At the r²SCAN level, Na$_{2}$CuFe$_{3}$O$_{8}$ (Pm, no. 6) shows a volume of 11.4 Å³ per atom. At the r²SCAN level, ZrCoGaAl$_{4}$ (Pmm2, no. 25) shows a volume of 15.9 Å³ per atom. According to r²SCAN+rVV10, SrCuIO6 (P312) has a volume of 13.4 Å³ per atom. At the r²SCAN level, CsH$_{3}$F$_{4}$ (R3c, no. 161) shows a volume of 14.8 Å³ per atom. At the GGA-PBE level, V$_{3}$O$_{5}$F (Pmn2$_{1}$, no. 31) shows a volume of 10.3 Å³ per atom. At the r²SCAN+rVV10 level, TlGeBr$_{3}$ (R3m, no. 160) shows a volume of 33.7 Å³ per atom. According to r²SCAN, rhombohedral cesium lead fluoride has a volume of 22.1 Å³ per atom. As measured, it has a volume of 21.84 Å³/atom (diffraction). According to r²SCAN, KFeSe$_{2}$ (C2/c, no. 15) has a volume of 28.1 Å³ per atom. At the r²SCAN level, Ti$_{2}$Mn$_{2}$AlC$_{3}$ (P6$_{3}$/mmc, no. 194) shows a volume of 10.8 Å³ per atom. According to r²SCAN, Li$_{5}$BO$_{4}$ (Pmmn, no. 59) has a volume of 7.9 Å³ per atom. According to r²SCAN+rVV10, Cs$_{9}$Cr$_{2}$P$_{4}$H$_{5}$ (C2/m, no. 12) has a volume of 32.1 Å³ per atom. At the vdW-DF3-opt2 level, TlCuSe (P4/nmm, no. 129) shows a volume of 22.6 Å³ per atom.